DFT results

formula, symmetry, case, lab value, theory, remark, result
ordered Ge1.5Si1.5N4, C2, "In_Si center (site 2 of 2), substituted fraction x = 1/6", -, LDA, -, lattice constant a 9.419 Å; lattice constant b 6.787 Å; lattice constant c 6.581 Å; mean distance from the doped site to its 4 nearest neighbours 2.073 Å; change in volume per atom 4.374 %
Ga2S2Te, I41md, -, -, r2SCAN, -, lattice constant a 7.139 Å; lattice constant c 10.23 Å
MgAgSb, I-4m2, "Te_Sb center, doped at 1 in 8, biaxially strained by +1.2% in the (001) plane", -, PBEsol, -, lattice constant a 4.631 Å; lattice constant c 6.416 Å; mean distance from the doped site to its 4 nearest neighbours 2.869 Å; change in volume per atom 0.762 %
Sn2GeSTe2, P3m1, "Ga substituting for Ge, 1 in 4", -, PBE, -, lattice constant a 4.269 Å; lattice constant c 10.93 Å; mean distance from the doped site to its 6 nearest neighbours 2.986 Å; change in volume per atom -0.984 %
Ti2Pt3Se10, P-3m1, -, -, PBE+D3(BJ), -, lattice constant a 3.676 Å; lattice constant c 26.36 Å
Ni2B, I4/mcm, -, "a = 4.993, c = 4.249 Å (CuAl2 type)", PBE, -, lattice constant a 4.973 Å; lattice constant c 4.268 Å
TiNbAl6, C2/m, -, -, r2SCAN, -, lattice constant a 9.403 Å; lattice constant b 3.823 Å; lattice constant c 7.661 Å
GeSb2Te4, C2/m, -, -, r2SCAN, "doubtful: the k-mesh, or the interpolation on it, may be too coarse", lattice constant a 7.376 Å; lattice constant b 4.339 Å
LaSc2RuO6, R3, "N_O center (3-fold site), substituted fraction x = 1/24", -, PBEsol, -, lattice constant a 5.447 Å; lattice constant c 14.45 Å; mean distance from the doped site to its 3 nearest neighbours 2.063 Å; change in volume per atom 0.134 %
TiIrSi2, -, "(010) film, with a thickness of about 9 Å, orientation given in the ordered crystal's own axes", -, PBEsol, -, lattice constant a 3.824 Å; lattice constant b 6.282 Å; mean distance to the nearest neighbour 2.385 Å; height between the outermost atoms 8.739 Å
ordered Sn0.5Si1.5GeC, P3m1, "Sb_Sn center, substituted fraction x = 1/4", -, r2SCAN, -, lattice constant a 3.624 Å; lattice constant c 12.01 Å; mean distance from the doped site to its 3 nearest neighbours 2.216 Å; change in volume per atom 0.670 %
Sr2CoH6, Fm-3m, "In_Sr center, substituted fraction x = 1/8", -, PBE, -, lattice constant a 7.474 Å; mean distance from the doped site to its 12 nearest neighbours 2.772 Å; change in volume per atom 1.728 %
ordered Hf0.25Zr0.5Ti0.25Si2, Cm, -, -, PBE, -, lattice constant a 7.328 Å; lattice constant b 7.301 Å; lattice constant c 7.467 Å
LiPd2Sn, Fm-3m, "Fe_Pd center, substituted fraction x = 1/16", -, PBE, -, lattice constant a 6.338 Å; mean distance from the doped site to its 8 nearest neighbours 2.709 Å; change in volume per atom -0.625 %
orthorhombic MoO3, -, -, "a = 13.856, b = 3.698, c = 3.962 Å (diffraction, on the paper's own axes), density 4.72 g/cm³ (molybdite, calculated from X-ray cell)", r2SCAN+rVV10, -, lattice constant a 13.68 Å; lattice constant b 3.687 Å; lattice constant c 3.903 Å; density 4.856 g/cm³; mean distance to the nearest neighbour 1.760 Å; mean spacing of the layers 6.840 Å
NaCl-type LaS, -, "Se_S center, with 3.7% selenium", -, PBEsol, -, lattice constant a 5.814 Å; mean distance from the doped site to its 6 nearest neighbours 2.971 Å; change in volume per atom 0.395 %
AgAuY2O4, P-6m2, -, -, PBEsol, -, lattice constant a 3.512 Å; lattice constant c 12.10 Å
NaCl-type SnSe, -, -, "a = 6.02 Å (halite, 298 K); SnSe (Pnma): density 6.179 g/cm³", r2SCAN, -, lattice constant a 6.016 Å; density 6.031 g/cm³; mean distance to the nearest neighbour 3.008 Å; shortest distance between two atoms 3.008 Å
L21 TiRu2Al, -, -, -, PBEsol, -, lattice constant a 6.026 Å; density 8.410 g/cm³; mean distance to the nearest neighbour 2.609 Å; shortest distance between two atoms 2.609 Å
Si2CO6, C2, "N_O center (site 1 of 3), with 16.7% nitrogen", -, LDA, -, lattice constant a 7.594 Å; lattice constant b 4.895 Å; lattice constant c 4.979 Å; mean distance from the doped site to its nearest neighbour 1.394 Å; change in volume per atom 2.215 %
LaTaO4, I-4m2, -, -, PBEsol, -, lattice constant a 4.017 Å; lattice constant c 11.90 Å; density 6.638 g/cm³; mean distance to the nearest neighbour 2.033 Å; shortest distance between two atoms 1.969 Å
Co2InSb, C2/m, -, -, PBEsol, -, lattice constant a 12.20 Å; lattice constant b 4.142 Å; lattice constant c 5.104 Å; density 9.227 g/cm³; mean distance to the nearest neighbour 2.526 Å; β of the conventional cell 98.29 °
Pt3In2, P63/mmc, -, "a = 5.576, c = 13.692 Å (hexagonal Pt3Tl2 type, 300 K, x-ray powder diffraction)", PBEsol, -, lattice constant a 5.576 Å; lattice constant c 13.70 Å; density 14.68 g/cm³; mean distance to the nearest neighbour 2.738 Å; shortest distance between two atoms 2.724 Å
ordered W0.5Mo0.5SSe, P3m1, "P_Se center (next to 3 Mo), substituted fraction x = 1/8", -, PBE+D3(BJ), -, lattice constant a 3.217 Å; lattice constant c 12.20 Å; mean distance from the doped site to its 3 nearest neighbours 2.413 Å; change in volume per atom -1.420 %
double perovskite Ba2CoWO6, -, "Mg_Co center, substituted fraction x = 1/4", -, PBEsol, -, lattice constant a 8.034 Å; mean distance from the doped site to its 6 nearest neighbours 2.084 Å; change in volume per atom 0.505 %
TiRuIr2O8, Pmmm, "Cl substituting for O (next to 2 Ir and 1 Ru), 1 in 16", -, PBE, -, lattice constant a 3.168 Å; lattice constant b 6.690 Å; lattice constant c 6.413 Å; mean distance from the doped site to its 3 nearest neighbours 2.210 Å; change in volume per atom 4.838 %
MgPbO2, P4/nmm, -, -, PBE, -, lattice constant a 3.212 Å; lattice constant c 11.98 Å; density 7.079 g/cm³; mean distance to the nearest neighbour 2.193 Å; shortest distance between two atoms 2.049 Å
zinc blende SiC, -, -, "a = 4.35 Å (fcc), density 3.211 g/cm³ (3C)", r2SCAN, -, lattice constant a 4.355 Å; density 3.224 g/cm³; mean distance to the nearest neighbour 1.886 Å; mean distance from Si to its 4 nearest neighbours 1.886 Å
LaMn2Ge2, I4/mmm, -, "a = 4.204, c = 10.996 Å", PBE, -, lattice constant a 4.054 Å; lattice constant c 11.14 Å; density 7.149 g/cm³; mean distance to the nearest neighbour 2.598 Å; shortest distance between two atoms 2.448 Å
A15 V3Co, -, "Mn_Co center, substituted fraction x = 1/8", -, PBE, -, lattice constant a 4.650 Å; mean distance from the doped site to its 12 nearest neighbours 2.590 Å; change in volume per atom 0.144 %
ordered In0.25Ga0.75Te0.25Se0.75, P3m1, "Sb_Te center, substituted fraction x = 1/4", -, PBE+D3(BJ), -, lattice constant a 3.866 Å; lattice constant c 16.54 Å; mean distance from the doped site to its 3 nearest neighbours 2.827 Å; change in volume per atom -0.979 %
MgZn5O6, P3m1, "Cl_O center (site 2 of 6), substituted fraction x = 1/18", -, PBEsol, -, lattice constant a 3.282 Å; lattice constant c 15.84 Å; mean distance from the doped site to its 4 nearest neighbours 2.419 Å; change in volume per atom 3.833 %